Simulation summary

We ran MACE-MPA-0 (machine-learned potential) on TiRhAs (titanium rhodium arsenide) in F4̄3m (uniaxial [111] strain of -1%) and found that its V/N is 17.2 Å³/atom. Experimentally, unstrained TiRhAs (Pnma) has a volume of 14.88 Å³/atom (diffraction).

We ran HSE06 on α-cristobalite silica (-0.5% (001) biaxial strain) and found that its computed band gap E_g is 7.45 eV. When unstrained SiO2 (quartz, P3121) is measured, the band gap is 9.0 eV (approximate).

When Ti₃S₂Te₄ in P3m1 is calculated with r²SCAN+rVV10, the elastic tensor component C33 is 35.70 GPa, the elastic tensor component C44 is 11.51 GPa and the ν_VRH is 0.237.

We ran HSE06+BSE on calcium tungstate in P2/c (-1.6% (100) biaxial strain) and found that its binding energy of the lowest Q = 0 exciton is 1.392 eV, its excitation energy of the lowest-lying bright excitonic state is 4.050 eV and its real part of the complex refractive index at 589 nm with excitonic effects is 2.131. Experimentally, unstrained CaWO4 (tetragonal, I41/a) has a refractive index of 1.92 (anisotropic).

When hexagonal tungsten carbide (strained +2.25% in shear between [0001] and [112̄0]) is calculated with PBEsol (remark: without LO-TO splitting), the highest phonon wavenumber at q = 0 (without LO–TO splitting) is 641 cm^-1.

When Ba₂Sr₂P₂O in I4/mmm (+1% (001) biaxial strain) is calculated with r2SCAN, the strain-induced change in total energy is 2.061 meV atom⁻¹ and the mean in-plane stress σ_∥ (positive = tensile) is 1.135 GPa.

When ZrP₂O₆F₂ in P3̄m1 (+3% (0001) biaxial strain) is calculated with r²SCAN+D3(BJ) (remark: without LO-TO splitting), the highest phonon wavenumber at q = 0 (without LO–TO splitting) is 1115 cm^-1.

We ran r²SCAN+D3(BJ) on AgCuScAlS₄ in I4̄ and found that its low-frequency dielectric constant is 9.1.

When Sn5GeAs6 in Cm is calculated with HSE06+D3(BJ), the computed E_g^dir is 0.605 eV.

When sinoite (disilicon dinitride oxide) (+1.6% (100) biaxial strain) is calculated with PBEsol (remark: without LO-TO splitting), the highest phonon wavenumber at q = 0 (without LO–TO splitting) is 1059 cm^-1.

When Ca₂Zr₂PbGeO₁₀ in P1 is calculated with r2SCAN, the formation energy per atom is -2.75 eV per atom.

When RbNaLi₂S₂ (rubidium sodium lithium sulfide) in P4mm is calculated with PBEsol, the Debye characteristic temperature from elastic data is 288.7 K.

When LiAuGe₂ (lithium gold germanide) in P6̄m2 is calculated with r2SCAN, the calculated density is 4.370 g/cm^3, the mean distance to the closest neighbouring atom is 2.395 angstrom, the lattice constant a is 4.714 angstrom, the unit cell dimension c is 6.892 angstrom and the average distance from the Ge site to the atoms in its nearest-neighbour shell is 2.139 angstrom.

When Ag₃PSe₄ in P4̄3m is calculated with PBEsol (remark: without LO-TO splitting), the highest phonon wavenumber at q = 0 (without LO–TO splitting) is 347 cm^-1.

When Cs₂ZnF₅ (cesium zinc fluoride) in P4/mmm (-1% (001) biaxial strain) is calculated with MS-PBEl, the computed band gap E_g is 0.00 eV.

We ran rSCAN on the Ta-W-Co compound Ta₂WCo in Fm3̄m (remark: doubtful: it includes the strain energy of another functional's geometry) and found that its formation energy per atom is -0.09 eV per atom.